monoclinic Cd2Pb3Se5 (C2/m, monoclinic) by LDA -> computed E_g 0.43 eV
monoclinic BiSbS3 (Cm, monoclinic) by HSE06@PBE -> computed E_g 1.16 eV
hexagonal lanthanum oxide (P-3m1, trigonal), +1% biaxial strain in the (0001) plane by PBE -> computed widest band gap in the vicinity of the Fermi level 3.764 eV, computed energy gap between occupied and unoccupied states 3.764 eV; vs measured: unstrained La2O3 (P-3m1): band gap = 5.5 eV (optical edge)
RuO2 (P42/mnm), Bi substituting for Ru, 12.5% Bi by revTPSS -> DOS within ~0.4 eV of E_F 0.593 states/eV per atom
triclinic InAlP6O18 (P1, triclinic) by MACE-MPA-0 (machine-learned potential) -> bulk modulus K 57 GPa
tetragonal AgCo (P4/mmm, tetragonal) by WC -> total magnetic moment per atom 0.89 Bohr magnetons per atom
Ba2N (R-3m), (11-20) surface, 6.0 Å film by PBE -> DOS within ~0.2 eV of E_F 0.588 states/eV per atom
orthorhombic platinum silicide, neutral Vac_Si defect, Pt-rich environment, 32 atoms per supercell by PET-MAD-S 1.6 (machine-learned potential) -> defect formation enthalpy ΔH_f -0.49 eV
tetragonal barium iron niobate (P4/mmm, tetragonal), neutral Vac_Ba defect, 30-site supercell by r2SCAN (remark: not the ground state) -> DOS within ~0.4 eV of E_F 0.067 states/eV per atom, degree of spin polarisation around E_F 80.66 %, net spin magnetisation per cell 13 Bohr magnetons, largest on-site spin moment 3.451 Bohr magnetons
monoclinic Ga5AsSb4(010) surface (Cm, monoclinic), 6.4 Å thin film by PBEsol -> vacuum work function 4.72 eV
monoclinic In6Te2SeS3 (Cm, monoclinic) by r²SCAN+D4 -> hole effective mass m_h* harmonically averaged over directions 0.300 m_e, energy relative to the composition-weighted average of In2SeS and In2TeS in their R3m forms -1.500 meV per atom
MgCdTe2 (I-42d), (110) surface, 9.1 Å film by r2SCAN -> computed E_g 2.53 eV
orthorhombic Ga2PAs (Pmn2_1, orthorhombic) by HSE06@PBE -> computed E_g 1.91 eV; vs measured: Ga2PAs (alloy, F-43m): band gap = 2.0 eV (300 K)
orthorhombic zinc germanium nitride(100) surface (Pna2_1, orthorhombic), 8.2 Å thin film by PBEsol -> CBM depth below vacuum 4.40 eV
rhombohedral Al3GaO6(11-20) surface (R-3, rhombohedral), 7.3 Å thin film by PBE0@PBE -> computed smallest valence-to-conduction band gap at the same k-point 5.567 eV; vs measured: Al3GaO6 (alloy, R-3c): band gap = 7.88 eV (film, XPS energy-loss onset)
orthorhombic SnPbCs2I4Br2 (Pmmm, orthorhombic) by PBEsol -> formation energy -1.22 eV atom⁻¹